First-principles data

| formula | symmetry | case | method | remark | highest optical phonon frequency at Γ [cm⁻¹] | observed |
|---|---|---|---|---|---|---|
| HfNiSn | F-43m | lattice parameters set to HfPdSn values | PET-OMat-S (machine-learned potential) | without LO-TO splitting | 176 | - |
| CdHg3Zn2Te6 | P3m1 | - | Stillinger-Weber (force field) | without LO-TO splitting | 263 | - |
| AuIn2Sb2 | C2/c | - | PET-OMat-S (machine-learned potential) | without LO-TO splitting | 123 | - |
| TiN | - | lattice parameters set to HfN values | MACE-MPA-0 (machine-learned potential) | without LO-TO splitting | 247 | - |
| InGaP2 | P3m1 | under biaxial strain of -1.6% in the (0001) plane | MACE-MPA-0 (machine-learned potential) | without LO-TO splitting | 342 | unstrained InGaP2 (alloy, F-43m): highest zone-centre phonon = 372 cm⁻¹ (infrared transmission) |
| BaYAg2O5 | P4/mmm | - | MACE-MPA-0 (machine-learned potential) | without LO-TO splitting | 568 | - |
| tetragonal PbTiO3 | P4mm | under biaxial strain of +0.5% in the (001) plane | PBE | without LO-TO splitting | 748 | unstrained PbTiO3 (tetragonal perovskite, P4mm): highest zone-centre phonon = 626.8 cm⁻¹ (ceramic, 300 K, unpolarised Raman) |
| CuAgCl2 | P4/mmm | - | PET-MAD-S 1.6 (machine-learned potential) | without LO-TO splitting | 230 | - |
| VWN2 | P-6m2 | - | SevenNet-0 (machine-learned potential) | without LO-TO splitting | 420 | - |
| Ag2ScAlO4 | P-6m2 | - | MACE-MPA-0+D3(BJ) (machine-learned potential) | without LO-TO splitting | 662 | - |
| HfWCN | Pmn21 | - | PET-MAD-S 1.6 (machine-learned potential) | without LO-TO splitting | 681 | - |
| magnesite (MgCO3) | R-3c | - | PBEsol | without LO-TO splitting | 1444 | highest zone-centre phonon = 1446 cm⁻¹ (single crystal, Raman) |
| WMoO6 | P4cc | under biaxial strain of -0.5% in the (100) plane | r2SCAN | without LO-TO splitting | 1056 | - |
| HfNbCl6 | Fm-3m | - | SevenNet-0 (machine-learned potential) | without LO-TO splitting | 356 | - |
| CsCl-type RhAl | - | at 6 GPa | r2SCAN | without LO-TO splitting | 308 | - |
| NiRu2 | Immm | - | PET-OMat-S (machine-learned potential) | without LO-TO splitting | 240 | - |
| GeSi5 | Imm2 | - | CHGNet 0.3.0 (machine-learned potential) | without LO-TO splitting | 388 | - |
| AlN | Fm-3m | under biaxial strain of +0.8% in the (111) plane | r2SCAN | without LO-TO splitting | 457 | AlN (F-43m): highest zone-centre phonon = 646 cm⁻¹ (film, infrared spectroscopic ellipsometry) |
| B11 TiAg | P4/nmm | -0.75% uniaxial strain along [100] | EAM (force field) | without LO-TO splitting | 258 | - |
| GaSb | - | lattice parameters set to InSb values | r2SCAN | without LO-TO splitting | 170 | unstrained GaSb (zinc blende, F-43m): highest zone-centre phonon = 225.6 cm⁻¹ (Raman scattering) |
| WO3 | P4/nmm | - | r2SCAN | without LO-TO splitting | 1056 | - |
| FeZnTe2 | R3m | - | SevenNet-0 (machine-learned potential) | not the ground state; without LO-TO splitting | 205 | - |
| ZrTaN2 | P-3m1 | - | PET-OMat-S (machine-learned potential) | without LO-TO splitting | 496 | - |
| Ag3FBr2 | P-3m1 | - | PBE | without LO-TO splitting | 169 | - |
| LaAu2Si2 | I4/mmm | - | PBE | without LO-TO splitting | 408 | - |
| half-Heusler YNiBi | - | - | PET-OMat-S (machine-learned potential) | without LO-TO splitting | 174 | - |
| CuP2 | P21/c | [010] axis strained uniaxially by +2.4% | PBEsol | without LO-TO splitting | 482 | CuP2 (monoclinic, P21/c): highest zone-centre phonon = 496 cm⁻¹ (film, 300 K, Raman) |
| In3PAs2 | P3m1 | [0001] axis strained uniaxially by -1% | PET-OMat-S (machine-learned potential) | without LO-TO splitting | 295 | - |
| SrCaZn4Bi4 | P2/m | - | SevenNet-l3i5 (machine-learned potential) | without LO-TO splitting | 123 | - |
| A15 Nb3Ir | - | - | r2SCAN | without LO-TO splitting | 301 | - |
| Ge3Si | C2/m | under biaxial strain of +1.6% in the (100) plane | GFN1-xTB (tight binding) | without LO-TO splitting | 359 | - |
| HgCdTe2 | P63mc | on the lattice of HgZnTe2 | PBE | without LO-TO splitting | 168 | - |